Comparing methods with experiment: volume

fcc ScH2. Calculations give 9.039 Å³/atom with DFT (PBE), 8.534 Å³/atom with DFT-LDA, 9.091 Å³/atom with SevenNet-l3i5 (machine-learned potential), 8.806 Å³/atom with DFT (PBEsol), 8.95 Å³/atom with r2SCAN+rVV10, 9 Å³/atom with r2SCAN meta-GGA, 9.006 Å³/atom with MS2 and 8.957 Å³/atom with rev-vdW-DF2. Experiment gives 9.12 Å³/atom (diffraction).

HgF (I4/mmm). Calculations give 20.66 Å³/atom with DFT (PBE), 19.97 Å³/atom with HSE06 hybrid DFT, 18.41 Å³/atom with DFT (PBEsol), 21.02 Å³/atom with B3LYP, 18.48 Å³/atom with r2SCAN meta-GGA, 18.37 Å³/atom with PET-OMATPES (a learned potential that was trained on r2SCAN), at its own relaxed structure and not DFT's, 19.78 Å³/atom with PBE0 and 18.16 Å³/atom with r2SCAN+D4. Measurements give 18.25 Å³/atom (diffraction).

Na3BS3 (C2/c). Calculations give 21.39 Å³/atom with DFT (PBE), 20.29 Å³/atom with DFT (PBEsol), 21.22 Å³/atom with PET-OMat-S (machine-learned potential), 20.48 Å³/atom with r2SCAN meta-GGA, 21.17 Å³/atom with SevenNet-0 (machine-learned potential), 19.24 Å³/atom with DFT-LDA, 19.74 Å³/atom with r2SCAN+D3(BJ) and 19.98 Å³/atom with r2SCAN+rVV10. Experiment gives 20.90 Å³/atom (diffraction).

Na3SbO4 (P2/c). Calculations give 12.23 Å³/atom with the RPA on the volume (on PBEsol's orbitals), 12.01 Å³/atom with r2SCANh, 12.75 Å³/atom with DFT (PBE), 12.29 Å³/atom with DFT (PBEsol), 12.21 Å³/atom with HSE06 hybrid DFT, 12.23 Å³/atom with MACE-MPA-0+D3(BJ) (machine-learned potential), 12.12 Å³/atom with r2SCAN meta-GGA and 11.96 Å³/atom with r2SCAN+rVV10. Measurements give 12.21 Å³/atom (diffraction).

K2Mo2O5(C2O4)2·2H2O (P21/c). Calculations give 12.48 Å³/atom with r2SCAN+U+rVV10. Experiment gives 12.91 Å³/atom (150 K, diffraction).

C5H8NO8PSr2 (P-1). Calculations give 10.61 Å³/atom with r2SCAN+rVV10. Measurements give 10.93 Å³/atom (295 K, diffraction).

CsCl-type CaTl. Calculations give 27.82 Å³/atom with DFT (PBEsol), 27.82 Å³/atom with SCAN, 28.09 Å³/atom with r2SCAN+rVV10, 31.34 Å³/atom with vdW-DF, 26.47 Å³/atom with DFT-LDA, 29.76 Å³/atom with DFT (PBE), 28.68 Å³/atom with r2SCAN meta-GGA and 31.07 Å³/atom with RPBE. Measurements give 28.47 Å³/atom (diffraction).

C10H10O2 (P-1). Calculations give 8.96 Å³/atom with r2SCAN+rVV10. Measurements give 9.64 Å³/atom (100 K, diffraction) and 9.74 Å³/atom (293 K, diffraction).

CsZnPO4 (P21/c). Calculations give 16.64 Å³/atom with r2SCAN meta-GGA. Measurements give 16.50 Å³/atom (diffraction).

barylite-2O BaBe2Si2O7. Calculations give 11.16 Å³/atom with r2SCAN meta-GGA. Measurements give 11.20 Å³/atom (diffraction).

CeCrOS2 (C2/m). Calculations give 16.99 Å³/atom with r2SCAN meta-GGA. Experiment gives 16.96 Å³/atom (diffraction).

CdI2-type NiTe2. Calculations give 23.32 Å³/atom with DFT (PBE), 22.24 Å³/atom with revTPSS, 24.21 Å³/atom with BEEF-vdW, 23.39 Å³/atom with r2SCAN meta-GGA, 21.81 Å³/atom with AM05, 21.41 Å³/atom with DFT-LDA, 22.75 Å³/atom with HSE06 hybrid DFT and 21.78 Å³/atom with DFT (PBEsol). Measurements give 22.94 Å³/atom (diffraction).

pyrite-type PtSb2 (Pa-3). Calculations give 22.07 Å³/atom with DFT-LDA, 22.92 Å³/atom with r2SCAN meta-GGA, 22.48 Å³/atom with PBE0, 22.51 Å³/atom with HSE06 hybrid DFT, 23.45 Å³/atom with DFT (PBE), 22.46 Å³/atom with DFT (PBEsol), 22.64 Å³/atom with r2SCANh and 25.15 Å³/atom with BLYP. Experiment gives 22.28 Å³/atom (diffraction).

NdNiO2 (P4/mmm). Calculations give 12.65 Å³/atom with CHGNet 0.3.0 (machine-learned potential), 12.66 Å³/atom with r2SCAN+U, 11.86 Å³/atom with DFT (PBEsol), 12.57 Å³/atom with r2SCAN meta-GGA and 12.68 Å³/atom with optPBE-vdW. Measurements give 12.61 Å³/atom (diffraction).

Li6UO6 (R-3m). Calculations give 11.43 Å³/atom with r2SCAN meta-GGA, 11.73 Å³/atom with PET-OMat-S (machine-learned potential), 11.34 Å³/atom with HSE06 hybrid DFT, 11.34 Å³/atom with r2SCAN+D4, 11.41 Å³/atom with r2SCAN+SOC, 11.41 Å³/atom with PBEsol+U+SOC, 11.4 Å³/atom with DFT (PBEsol) and 11.74 Å³/atom with BEEF-vdW. Measurements give 11.35 Å³/atom (diffraction).

C4H12O14P2Zn (P-1). Calculations give 9.14 Å³/atom with r2SCAN+rVV10. Experiment gives 9.63 Å³/atom (300 K, diffraction).